First-principles data

Compound, Space group, System, Functional, Remark, Result, experimental value
(001)-oriented tetragonal Al2Ti surface, "I41/amd, No. 141", t_film = 6.0 Å, WC, doubtful: it includes the strain energy of another functional's geometry, surface energy 1.74 J m⁻², -
rhombohedral AgInSe2 (silver indium selenide), "R-3m, No. 166", "Au substituting for In, 1/7 substitution", hybrid DFT (HSE06), -, theoretical largest energy gap near the Fermi level 0.768 eV; theoretical E_LUMO − E_HOMO 0.768 eV, "undoped AgInSe2 (chalcopyrite, I-42d): band gap = 1.24 eV (direct)"
rhombohedral Sn2Co2CuAg3, "R-3m, No. 166", "neutral Cu-on-Co antisite, simulation box of 32 atoms", HISS, doubtful, net spin magnetization integrated over the cell 12.45 Bohr magnetons; maximum atom-resolved spin moment 1.926 Bohr magnetons, -
orthorhombic AlGa5P4Sb2, "Pmm2, No. 25", "neutral Ga vacancy (site 2 of 3), 48 atoms per supercell, pure elements as reference", DFT-LDA, doubtful: it includes the strain energy of another functional's geometry, formation energy E_f 2.65 eV, -
monoclinic Ta2NiS6, "C2/m, No. 12", "free-standing 2D crystal, 2 monolayers", r²SCAN+D3(BJ), -, cleavage energy 0.44 J m⁻², -
(100)-oriented tetragonal Sn2In4Au3 surface, "I-4m2, No. 119", t_film = 4.6 Å, DFT (PBEsol), -, DOS within ~0.2 eV of E_F 0.537 states/eV per atom, -
(100)-oriented tetragonal Zn4HgTe5 surface, "I-4m2, No. 119", t_film = 6.5 Å, WC, -, electron affinity χ 3.43 eV, -
(110)-oriented tetragonal Hf4C3N surface, "P4/mmm, No. 123", t_film = 4.6 Å, hybrid DFT (HSE06), doubtful: it includes the strain energy of another functional's geometry, surface energy 1.94 J m⁻², -
monoclinic InAl3Se4, "Cm, No. 8", -, PET-OMat-S (machine-learned potential), doubtful: it includes the strain energy of another functional's geometry, InSe–AlSe mixing energy (P63/mmc endmembers as reference) 5.162 meV/atom, -
Y2InSn2, P4/mbm, "neutral In vacancy, 30-atom cell", DFT (PBEsol), -, DOS within ~0.4 eV of E_F 0.463 states/eV per atom, -
hexagonal GaV2C, "P63/mmc, No. 194", "Au substituting for vanadium, 1/16 substitution", DFT (r2SCAN), -, lattice parameter a 2.927 Å; lattice parameter c 12.95 Å; mean dopant–neighbour distance over the 3 closest atoms 2.427 Å; relative variation of the volume per atom 2.029 %, -
(110)-oriented tetragonal MoV2Nb surface, "P4/mmm, No. 123", t_film = 8.7 Å, DFT (r2SCAN), -, average distance from each atom to its closest neighbor 2.572 Å; slab thickness between the outermost nuclei 6.578 Å; minimum distance between any two atoms 2.517 Å, -
(001)-oriented tetragonal Zr4HfC4 surface, "I4/m, No. 87", t_film = 9.3 Å, DFT (r2SCAN), -, E_vac − E_F 3.56 eV, -
(110)-oriented cubic Mn2TaGe surface, "Fm-3m, No. 225", t_film = 10.4 Å, DFT-LDA, doubtful, E_vac − E_F 4.88 eV, -
tetragonal lanthanum vanadate, "I41/amd, No. 141", "Al substituting for vanadium, 1/8 substitution", rMS-RPBEl, -, net spin magnetization integrated over the cell 2 Bohr magnetons; maximum atom-resolved spin moment 0.349 Bohr magnetons, -
orthorhombic CuSrO2, "Cmcm, No. 63", -, DFT (r2SCAN), -, DOS within ~0.4 eV of E_F 0.171 states/eV per atom, -
cubic MnRb2I6, "Fm-3m, No. 225", -, hybrid DFT (HSE06), -, theoretical band gap E_g 0.00 eV, -
monoclinic Zr3HfS6, "C2/m, No. 12", -, hybrid DFT (HSE06), -, theoretical band gap E_g 0.00 eV, -
TaNbV2O6, R3, "Mo substituting for V (site 1 of 2), 1 in 8", hybrid DFT (HSE06), -, DOS within ~0.4 eV of E_F 0.035 states/eV per atom; spin polarization around the Fermi energy -58.39 %; net spin magnetization integrated over the cell 15 Bohr magnetons; maximum atom-resolved spin moment 2.266 Bohr magnetons, -
tetragonal Sr2SbBr, "I41/amd, No. 141", -, DFT-LDA, doubtful, m_e* 0.24 m_e, -
monoclinic TaSc2BC, "C2, No. 5", -, vdW-DF-cx, -, DOS within ~0.4 eV of E_F 0.557 states/eV per atom, -
monoclinic InSeO3F, "P21/m, No. 11", -, r²SCAN+rVV10, -, ΔH_f -1.60 eV atom⁻¹, -
monoclinic PdMnO4, "P21/c, No. 14", "Ag substituting for Pd, 1/6 substitution", DFT (r2SCAN), -, lattice parameter a 5.450 Å; unit-cell parameter b 4.376 Å; lattice parameter c 5.413 Å; mean dopant–neighbour distance over the 6 closest atoms 2.054 Å; relative variation of the volume per atom 0.861 %, -
monoclinic GaInN2, "Pc, No. 7", -, hybrid DFT (HSE06), -, theoretical largest energy gap near the Fermi level 1.622 eV; theoretical E_LUMO − E_HOMO 1.622 eV, "In0.5Ga0.5N (alloy, wurtzite, P63mc): band gap = 1.75 eV (film, 295 K, optical absorption)"
monoclinic La2Ba2SiGe3, "Cm, No. 8", -, DFT (r2SCAN), -, cell volume per atom 30.0 Å3/atom, -
cubic MnCaF6, "Fm-3m, No. 225", "Fe substituting for Mn, 1/4 substitution", hybrid DFT (HSE06), "doubtful: the run may have ended in a false, metastable or unconverged electronic or spin state", theoretical largest energy gap near the Fermi level 3.477 eV; theoretical E_LUMO − E_HOMO 3.477 eV; net spin magnetization integrated over the cell 11 Bohr magnetons; maximum atom-resolved spin moment 2.863 Bohr magnetons, -
IrSb2, P21/c, "(001) surface, 12.2 Å film", N12-SX, -, E_vac − E_F 4.39 eV, -
monoclinic Cu2MgP2O8, "C2, No. 5", "neutral Cu vacancy (site 1 of 2), simulation box of 52 atoms", r²SCANh, -, theoretical largest energy gap near the Fermi level 1.271 eV; theoretical E_LUMO − E_HOMO 0.075 eV; net spin magnetization integrated over the cell 7 Bohr magnetons; maximum atom-resolved spin moment 0.891 Bohr magnetons, -
hexagonal Cu2Nb, "P6/mmm, No. 191", -, WC, doubtful: it includes the strain energy of another functional's geometry, ΔH_f -0.01 eV atom⁻¹, -
(010)-oriented monoclinic Al3Pt2La2Mg surface, "Cm, No. 8", t_film = 4.3 Å, DFT (r2SCAN), -, surface energy 1.33 J m⁻², -
triclinic AuTeH, "P-1, No. 2", -, r²SCAN+D3(BJ), -, DOS within ~0.4 eV of E_F 0.107 states/eV per atom, -
monoclinic Sn2Rb4Te9I, "Cm, No. 8", closely spaced dopants, DFT (r2SCAN), doubtful, pair interaction energy (negative = attractive) -0.210 eV, -